According to GGA-PBEsol, Ca substituting for Mn (5-fold site) in manganese(II) nitride (space group I4/mmm, no. 139) (1 in 24) has an a of 2.858 angstrom, a c-axis lattice parameter of 11.57 angstrom, a doped-site bond distance d_avg, averaged over the 5 nearest neighbours of 2.190 angstrom and a relative change in volume per atom of 3.191 %.
According to HSE06+D3(BJ), Bi₂Te₂S (space group C2/m, no. 12) has a computed bandgap energy of 0.8 eV. Experimentally, Bi2Te2S (R-3m) has a band gap of 0.22 eV (polycrystal, from the Seebeck coefficient against temperature).
At the rev-vdW-DF2 level, a substitutional Ti dopant (14-fold site) in A15 chromium (1 in 32) (remark: doubtful: it includes the strain energy of another functional's geometry) shows a substitutional energy of 0.2 eV.
At the HSE level, a film with its surfaces parallel to the (001) planes of YAgS₂ (about 12 Å thick (on the ordered crystal's own axes), with Te for the outermost S) shows a computed lowest direct band-gap energy E_dir of 2.494 eV.